PET-OMAD-S+D3(BJ) (machine-learned potential) predicts that NaCd2InSe4 [I-42m] has a stiffness matrix element C44 of 12.37 GPa, a Voigt-Reuss-Hill Poisson ratio ν_VRH of 0.409, a longitudinal acoustic velocity (polycrystalline average) of 3.344 km s⁻¹, a polycrystalline transverse sound velocity of 1.310 km s⁻¹ and a θD^el of 145.5 K.

r2SCAN predicts that hexagonal Gd2O3 [P-3m1] (+1.5% biaxial strain in the (10-10) plane) has a cell volume per atom of 14.4 Å³ per atom. Measurements on unstrained Gd2O3 (Ia-3) find a volume of 15.70 Å³/atom (diffraction).

HSE06 gives Ba2MnP2O8 [C2/m] a net magnetization of 0.38 μB/atom.

r2SCAN gives Hf2ZnAl [Amm2] a cell volume per atom of 18.5 Å³ per atom.